Formula, Symmetry, Case, measured, Theory, Remark, Calculated VBM–CBM gap [eV]
AlGaInSb3, "Imm2, no. 44", +1% biaxial strain in the (100) plane, -, r2SCAN meta-GGA, -, 0.51
Ti3AlN, Pm-3m, +1.5% uniaxial strain along [110], -, DFT (PBEsol), -, 0.00
PdRb2Te2, "Immm, no. 71", -, -, HSE06@PBE, -, 0.92
Fe2OSe, "I-4m2, no. 119", -, -, r2SCAN meta-GGA, not the ground state, 0.00
GeBi3SbTe7, P3m1, -2.25% biaxial strain in the (0001) plane, -, GLLB-SC, -, 0.90
Ir2Si2Th, "P4/nmm, no. 129", +1.5% biaxial strain in the (001) plane, "unstrained Ir2Si2Th (P4/nmm): band gap 0 eV (a metal, no gap)", rev-vdW-DF2, -, 0.00
Al2GaP2Sb, "Imm2, no. 44", on the lattice of GaAl2P2As, -, r2SCAN meta-GGA, -, 1.05
Al3As6B2Ga, "P31m, no. 157", -, -, revTPSS, -, 0.66